Calculated properties

| Compound | Symmetry | Functional | Result | measured |
|---|---|---|---|---|
| CsYHgSe3 | Cmcm | r2SCAN+rVV10 | mean atoms-in-molecules (AIM) charge on Cs 0.81 e; mean atoms-in-molecules (AIM) charge on Y 1.98 e; mean atoms-in-molecules (AIM) charge on Hg 0.23 e; mean atoms-in-molecules (AIM) charge on Se -1.01 e | - |
| BiCuIrO6 | Pc | r2SCAN shifted to the HSE06 gap | n_∞ 3.82; ε_inf 14.6; refractive index at 589 nm 3.13; long-wavelength refractive-index anisotropy 0.419; birefringence (λ = 589 nm) 1.336; optical absorption edge at 1 μm⁻¹ (direct transitions only) 1.31 eV | - |
| Ca4Cu3Am2O8Cl4 | I4/mmm | r2SCAN+U+rVV10 | Fermi-level density of states g(E_F) in the presence of SOC 0.23 per eV per atom | - |
| Ga3Cl7 | Pna21 | r2SCAN+rVV10 | c-axis electron effective mass 2.1 m_e; electron effective mass m_e* along the b direction 3.0 m_e; electron effective mass along a 3.3 m_e | - |
| Na2ReN3 | Cmc21 | r2SCAN | abs(C_Q) for Re 844 MHz; Re NQR frequency ν_NQR (highest line) 246 MHz | - |
| Fe6Zn2C | P4/mmm | r2SCAN | zinc electric field gradient (V_zz) 0.39 ×10²¹ V/m²; (V_xx − V_yy)/V_zz at the Zn site 0.00; abs(C_Q) for Zn 1.16 MHz; Zn NQR frequency ν_NQR (highest line) 0.348 MHz; carbon electric field gradient (V_zz) 0.09 ×10²¹ V/m²; (V_xx − V_yy)/V_zz at the C site 0.00 | - |
| C10H10OS | P-1 | r2SCAN+rVV10 | average atomic basin volume of carbon from Bader analysis 11.2 Å³; average atomic basin volume of hydrogen from Bader analysis 6.1 Å³; average atomic basin volume of oxygen from Bader analysis 13.3 Å³; average atomic basin volume of sulfur from Bader analysis 25.6 Å³ | - |
| Rb2MoO2F4 | Cmc21 | r2SCAN | abs(C_Q) for O 3.57 MHz; O NQR frequency ν_NQR (highest line) 1.05 MHz | - |
| FrScPo2 | P63/mmc | r2SCAN+rVV10 | conduction-band density-of-states effective mass 1.6 m_e; conduction-band effective DOS at 300 K 5e+19 cm⁻³; energy separation to the next conduction band 0.06 eV; hole effective mass 0.46 m_e; m_dh* 1.9 m_e; valence-band effective DOS at 300 K 6.6e+19 cm⁻³ | - |
| Rb3Tl3SrBr8 | R-3m | r2SCAN+rVV10 | calculated smallest direct band-gap energy E_g,dir 4.08 eV; calculated E_gap with SO coupling 3.69 eV | - |
| TmRuB2 | Pnma | r2SCAN | shear modulus of elasticity 122 GPa; Young's modulus of elasticity 305 GPa; ν 0.25; mass density 10.1 g/cc; bulk modulus 202 GPa; A_U 0.18 | - |
| VMnCoPt | Pmmm | r2SCAN | shear modulus of elasticity 94.0 GPa; Young's modulus of elasticity 236 GPa; ν 0.26; mass density 11.2 g/cc; bulk modulus 161 GPa; A_U 1.0 | - |
| BeGeCl4 | Cmcm | r2SCAN+rVV10 shifted to the HSE06 gap | optical absorption edge at 1 μm⁻¹ (direct transitions only) 4.96 eV; calculated excess of the optical onset over the energy gap 0.05 eV; optical absorption edge at 10 μm⁻¹ (direct transitions only) 4.98 eV; optical absorption coefficient for vertical transitions at a wavelength of 589 nm 0.00 per μm; theoretical maximum power conversion efficiency of a 0.5 μm thick solar cell from direct absorption 0.0 % | - |
| Zr3TcZn2 | P4/mmm | r2SCAN | Zr-4d N(E_F) per eV per Zr atom 0.72; Tc-4d N(E_F) per eV per Tc atom 0.34; Zn-3d N(E_F) per eV per Zn atom 0.014 | - |
| SrRhZnGe2 | I-4m2 | r2SCAN | L* 69; a* coordinate in CIELAB color space -5; color parameter b* -9; C* (CIELAB color) 10 | - |
| Cs3TlNp2Se6 | C2/m | r2SCAN+rVV10 | conduction-band density-of-states effective mass 13 m_e; conduction-band effective DOS at 300 K 1.2e+21 cm⁻³; gap to the next-higher conduction band in the same spin channel 0.05 eV; hole effective mass 1.5 m_e; m_dh* 1.9 m_e; valence-band effective DOS at 300 K 6.7e+19 cm⁻³ | - |
| ScZrAs | P4/nmm | r2SCAN | interband ε_2 at 3 eV 12; interband ε_2 at 5 eV 8.5 | - |
| MgAg5 | Amm2 | r2SCAN | V/N 17.5 Å³ per atom | - |
| Nb2VSb | P42/mmc | r2SCAN | electron occupation of the 4d subshell per niobium atom 4.5; centre of gravity of the occupied Nb 4d states with respect to the Fermi energy -2.06 eV; electron occupation of the 3d subshell per vanadium atom 4.0; centre of gravity of the occupied V 3d states with respect to the Fermi energy -1.29 eV; electron occupation of the 5s subshell per antimony atom 1.4; centre of gravity of the occupied Sb 5s states with respect to the Fermi energy -10.70 eV | - |
| Ca2Pt2Ag | Immm | r2SCAN | reflectance dip wavelength 690 nm; reflectance at the dip 43 % | - |
| La2Pd9Sn4 | P-3m1 | r2SCAN | V/N 20.0 Å³ per atom | - |
| Cs4Ac3BiS8 | R-3m | r2SCAN+rVV10 | Bi–S nearest-neighbor distance 2.90 Å; Ac–S nearest-neighbor distance 2.98 Å; Cs–S nearest-neighbor distance 3.51 Å | - |
| C23H32N4 | P1 | r2SCAN+rVV10 | C–H nearest-neighbor distance 1.08 Å; C–N nearest-neighbor distance 1.33 Å; nearest-neighbour C–C distance 1.35 Å | - |
| BaSrMnSe3 | Pnma | r2SCAN+rVV10 shifted to the HSE06 gap | calculated excess of the optical onset over the energy gap 0.38 eV; optical absorption edge at 10 μm⁻¹ (direct transitions only) 3.47 eV; optical absorption coefficient for vertical transitions at a wavelength of 589 nm 0.00 per μm; theoretical maximum power conversion efficiency of a 0.5 μm thick solar cell from direct absorption 4.0 % | - |
| Li3CeY2S6 | C2/m | r2SCAN | splitting between the top valence band and the next same-spin band 1.85 eV; depth of the opposite-spin valence-band top below the VBM 1.83 eV | - |
| sodium monosilicide (NaSi) | C2/c | r2SCAN | V/N 23.7 Å³ per atom | volume = 24.23 Å³/atom (293 K, diffraction) |
| Cs2RaP2O6 | R-3m | r2SCAN | V/N 20.0 Å³ per atom | - |
| CuAuSe2S2 | P21/m | r2SCAN | Se–S nearest-neighbor distance 2.26 Å; Cu–S nearest-neighbor distance 2.30 Å; Au–S nearest-neighbor distance 2.39 Å; Cu–Se nearest-neighbor distance 2.41 Å | - |
| C4H20FO4P | I41/a | r2SCAN+rVV10 | calculated bandgap 6.61 eV | - |
| B2 YbAu | - | r2SCAN | elastic modulus c11 104 GPa; elastic modulus c12 59.1 GPa; elastic modulus c44 34.5 GPa | - |
| CaMgCu2Ge2 | P-3m1 | r2SCAN | shear modulus of elasticity 48.0 GPa; Young's modulus of elasticity 119 GPa; ν 0.24; mass density 5.27 g/cc; bulk modulus 71.6 GPa; A_U 0.72 | - |
| Sr3Fe2PtO9 | P-3m1 | HSE06 | calculated bandgap 0.00 eV | - |